Simulation summary

Formula & Symmetry & Case & Functional & Remark & Result & observed \\
\hline
LiAlTe2 & I-42d & - & r2SCAN+rVV10 & - & calculated bandgap energy 2.67 eV & - \\
monoclinic Ba1 F5 In1 & C2/c, #15 & - & r²SCAN & - & formation enthalpy -3.44 eV per atom & - \\
hexagonal Er1 N2 Nb1 & P6$_{3}$/mmc, #194 & - & r2SCAN+rVV10 & 4f moments left out & magnetic moment per atom 0.00 Bohr magnetons per atom & - \\
layered hexagonal MgMoN$_{2}$ & - & - & r2SCANh & - & volume per atom 9.6 Å³/atom & volume 9.68 Å³/atom (298 K, diffraction) \\
monoclinic Se1 Te2 Zn3 & Cc, #9 & - & r2SCAN+rVV10 & - & shear modulus G 27 GPa; Young's modulus of elasticity 69 GPa & - \\
tetragonal Ga3 Ir1 & P4$_{2}$/mnm, #136 & compare: mixture & PBEsol against the same mixture relaxed again & - & ΔE vs. competing-phase mixture (PBEsol) 34 meV atom⁻¹ & - \\
A15 Nb$_{3}$Ge & Pm$\bar{3}$n, #223 & - & r²SCAN & - & ρ$_{calc}$ 8.56 g/cm³; decomposition energy (negative if stable) 50 meV atom⁻¹; cohesive energy E$_{c}$ 6.13 eV per atom; electronic DOS g(E$_{F}$) 1.34 per eV per atom & density 8.47 g/cm³ (β-W type, X-ray density) \\
Sc2Ge2O7 & Fd-3m & - & the RPA on formation and cohesion (on r2SCAN's orbitals) & - & random-phase-approximation (RPA) formation energy -2.82 eV per atom; RPA cohesive energy 5.80 eV per atom & - \\